DFT results

MoFe2AuN (P4/mmm) was studied in DFT (PBEsol), where its net magnetic moment equals 0.97 μB/atom.
NiO (R-3m) was studied in r2SCAN meta-GGA, where its largest spin moment on one atom equals 1.556 μB. As measured, it has an ordered moment of 2 μB (rhombohedral, for Ni, neutron diffraction).
Within HSE06 hybrid DFT, Gd2Sn2O7 (gadolinium stannate) (C2/m) is found to have a largest spin moment on one atom of 6.844 μB. In experiments on Gd2Sn2O7 (pyrochlore, Fd-3m), the ordered moment is 6 μB (for Gd, 0.1 K, powder neutron diffraction).
Bi2Sb2Se3Te3 (R-3m) (R-3m ordered phase, 0% dissimilar pairs) was studied in HSE03, where its computed band gap equals 0.45 eV.
Al3NP2 (P3m1) was studied in WC, where its lowest optical phonon at the zone centre (negative if imaginary) equals 87.27 cm⁻¹.
Within TM, Co2NiGa (P4/mmm) (up-down-up-down spin configuration) is found to have a density of states within about 0.4 eV of the Fermi level of 1.262 states/eV per atom, a largest spin moment on one atom of 1.219 μB and an energy relative to the parallel start of 126.4 meV per Co atom.
ZrMnPd6 (P4/mmm) was studied in r2SCAN meta-GGA, where its net magnetic moment equals 0.57 μB/atom.
In2AsP (P4/mmm) (under +2.25% shear between [001] and [110]) was studied in HSE06 hybrid DFT, where its density of states within about 0.2 eV of the Fermi level equals 0.427 states/eV per atom and its mean Fermi velocity equals 7.796 10⁵ m/s.
Ni5Si (Pmmn) (ferromagnetic order) was studied in HSE06 hybrid DFT (remark: doubtful), where its net magnetic moment equals 0.48 μB/atom.
V3IrN (Pm-3m) was studied in DFT-LDA, where its volume equals 11.4 Å³/atom.
Within DFT-LDA, TiAl2 (I41/amd) (-0.75% (001) biaxial strain) is found to have a density of states within about 0.4 eV of the Fermi level of 0.462 states/eV per atom.
Within HSE06 hybrid DFT, Cu2Sb-type manganese aluminum germanide ((001) plane strained biaxially by -2.25%, remaining dimensions unchanged) is found to have a computed band gap of 0.00 eV. In the lab, unstrained MnAlGe (P4/nmm) shows a band gap of 0 eV (metallic, no gap).
RuNiAl2 (P4/mmm) was studied in MS0, where its density of states within about 0.2 eV of the Fermi level equals 0.330 states/eV per atom and its mean Fermi velocity equals 5.558 10⁵ m/s.
RbFeGaF6 (P312) (under +2.4% shear between [0001] and [1-100]) was studied in LDA+U (remark: doubtful: the cells may differ in a second way, such as a distortion that only some of them made, so their differences needn't come from the stated change), where its computed band gap equals 2.69 eV.
Within r2SCAN meta-GGA, beta-Ge3N4 (P63/m) (+2% biaxial strain in the (11-20) plane) is found to have a mean electron effective mass of 0.24 m_e.
Within PET-OMat-S (machine-learned potential), MgHg3STe3 (R3m) is found to have a bulk modulus of 36 GPa.
BeHgCdS3 (Imm2) (in the BeHgZnS3 lattice) was studied in r2SCAN meta-GGA, where its mean distance to the nearest neighbour equals 2.287 Å and its mean distance from the Cd site to its 4 nearest neighbours equals 2.450 Å.
Within DFT (PBEsol), SnCd3Se4 (Cmmm) is found to have a density of states within about 0.4 eV of the Fermi level of 0.154 states/eV per atom and an energy relative to the I4/mmm order of -1.367 meV/atom.
Within DFT (PBEsol), C14 TaCo2 (+2.4% (10-10) biaxial strain) is found to have a volume of 12.5 Å³/atom. In the lab, unstrained TaCo2 (Fd-3m) shows a volume of 12.59 Å³/atom (diffraction).
BaSbO3 (Pm-3m) (at 2 GPa) was studied in DFT (PBEsol), where its bulk modulus equals 146 GPa.
C18H12CuS12 (P-1) was studied in r2SCAN+D3(BJ), where its density of states within about 0.4 eV of the Fermi level equals 0.135 states/eV per atom.
Within PET-MAD-S 1.6 (machine-learned potential), AgCuCl6 (P312) is found to have a volume of 21.5 Å³/atom.
BaSrCo4P8 (P4/mmm) (+3% (001) biaxial strain) was studied in SevenNet-l3i5 (machine-learned potential), where its volume equals 17.6 Å³/atom.
Within HSE06 hybrid DFT, Hf2SiPTe2 (P-4m2) (remark: doubtful: it includes the strain energy of another functional's geometry) is found to have a formation energy of -0.92 eV/atom.
HfTiSb (P-62m) was studied in DFT (PBEsol), where its density of states within about 0.2 eV of the Fermi level equals 1.156 states/eV per atom.
TaNbN2 (Imm2) (+1.6% (001) biaxial strain) was studied in PET-MAD-S 1.6 (machine-learned potential), where its energy relative to the unstrained cell equals 10.68 meV/atom and its mean in-plane stress, positive in tension equals 9.682 GPa.
CsGeSb (P63mc) was studied in HSE06 hybrid DFT, where its computed smallest direct gap equals 0.536 eV.
rock-salt ZnTe (Fm-3m) was studied in AM05, where its density of states within about 0.2 eV of the Fermi level equals 0.508 states/eV per atom and its mean Fermi velocity equals 6.615 10⁵ m/s.
MoC (molybdenum monocarbide) (P63/mmc) was studied in MS2, where its formation energy equals 0.17 eV/atom. Experiment gives MoC (phase not stated) a formation enthalpy of -2 kcal/mol (298 K).
Within DFT (PBEsol), SrIrPd (Imma) is found to have an elastic Debye temperature of 279.3 K.
Within HSE06 hybrid DFT, Ge2H12B2N2 (P21/c) is found to have a computed smallest direct gap of 5.075 eV.
Within DFT (PBEsol), Ca2ReRh3 (R-3m) is found to have a formation energy of -0.25 eV/atom.